Computed values

NbO(AsO4) (space group #85) by r²SCAN → density 4.67 g/cm³, energy relative to competing phases -49 meV per atom, cohesive energy (E_coh) 5.47 eV/atom
ThUPdPt5 (space group P4/mmm) by r2SCAN+rVV10 (remark: the magnetic order is undecided) → largest local moment 2.09 μB, net magnetization 0.00 T, absolute spin polarisation at the Fermi level 0.0 %, energy gain of the FM state over the most stable alternative spin configuration 0.0 meV per magnetic atom
KCu3Te2 (space group C2/m) by r2SCAN+rVV10 → volume per atom 22.9 Å^3/atom; vs measured: volume 23.66 Å³/atom (diffraction)
FeRuO(PO4) (space group #15) by r2SCAN+U → formation enthalpy -1.80 eV/atom
Li5Mn4Ni3Sn4 (space group #215) by r²SCAN → largest local moment 3.99 μB, net magnetization 0.84 T, absolute spin polarisation at the Fermi level 59 %, energy gain of the FM state over the most stable alternative spin configuration 104 meV per magnetic atom
CsVF3 (space group #194) by HSE06 → theoretical band gap 3.64 eV
cubic perovskite AgNiF3, start: r²SCAN by DFT (r2SCAN) → E_g (r2SCAN starting point of G0W0) 1.50 eV
RbScTiO4 (space group #11) by r2SCAN+rVV10 → shear elastic modulus 39.3 GPa, Young's modulus (Y) 102 GPa
Tm5Re2O12 (space group #12) by GGA-PBE → volume per atom 12.8 Å^3/atom; vs measured: volume 13.16 Å³/atom (293 K, diffraction)
MgNi4In (space group #216), element: H by r²SCAN → average binding energy of interstitial H 0.12 eV/atom, volume expansion upon H insertion 6.4 %, inserted H per f.u. 1, energy above competing phases after full H insertion 42 meV per atom, volume expansion per absorbed hydrogen atom 5.1 Å³
Be7B3O7N3 (space group #25) by GGA-PBE → total magnetic moment per atom 0.00 μB/atom
Gd2Th5O13 (space group P1) by r²SCAN → density 9.22 g/cm³, energy relative to competing phases 45 meV per atom, cohesive energy (E_coh) 7.76 eV/atom
BaIr2Ge2 (space group #139), non-spin-polarized by r²SCAN → bulk modulus B 78 GPa
Hf2NbB4N (space group #194), temperature: 1600 by PET-MAD, by classical dynamics at 300 K → linear CTE at room temperature (MD, universal potential) 7.9 ppm/°C
ScBeP (space group #194) by r²SCAN → density 3.43 g/cm³, energy relative to competing phases 110 meV per atom, cohesive energy (E_coh) 4.76 eV/atom, DOS(E_F) 0.20 per eV per atom
SrP2O3N2 (space group #8) by GGA-PBE → density 3.42 g/cm³, energy relative to competing phases 54 meV per atom, cohesive energy (E_coh) 5.33 eV/atom
CsLaS2 (space group #166) by r2SCAN+rVV10 → density 4.32 g/cm³, energy relative to competing phases -128 meV per atom, cohesive energy (E_coh) 4.98 eV/atom
Co2Ge3S3 (space group #148) by r²SCAN → volume per atom 16.2 Å^3/atom
Mg3Ag4Zn (space group I4/mmm) by r²SCAN → theoretical band gap 0.00 eV
K5I4Br (space group #166) by r2SCAN+rVV10 → theoretical band gap 4.48 eV
BaAu2SnSe4 (space group #23) by GGA-PBE → volume per atom 30.6 Å^3/atom
Lu4Sn3O12 (space group #2) by r²SCAN → density 8.65 g/cm³, energy relative to competing phases 8 meV per atom, cohesive energy (E_coh) 6.15 eV/atom
Zn2MnO3 (space group #8) by r2SCAN+U → volume per atom 12.3 Å^3/atom
WSe3Br6 (space group #147) by HSE06 → theoretical band gap 0.62 eV
Cs2BaI4 (space group #55), non-spin-polarized by GGA-PBE → formation enthalpy -1.69 eV/atom
beta-VTeO4 by r2SCAN+U → volume per atom 13.6 Å^3/atom; vs measured: volume 12.78 Å³/atom (diffraction)
Ba2CrRuO6 (space group #225) by r2SCAN+U → formation enthalpy -2.42 eV/atom
Rb3Pd4F12 (space group #123) by r²SCAN → density 4.99 g/cm³, energy relative to competing phases 27 meV per atom, cohesive energy (E_coh) 3.53 eV/atom
Ho6Ir2Cd (space group #174) by r²SCAN → formation enthalpy -0.60 eV/atom
FeBe4Si (space group #216) by GGA-PBE → shear elastic modulus 154 GPa, Young's modulus (Y) 358 GPa
Ac2Au2ZnSn (space group #51) by r²SCAN → theoretical band gap 0.00 eV
Tb5Ga3 (space group #140) by r²SCAN → density 8.07 g/cm³, energy relative to competing phases 14 meV per atom, DOS(E_F) 0.82 per eV per atom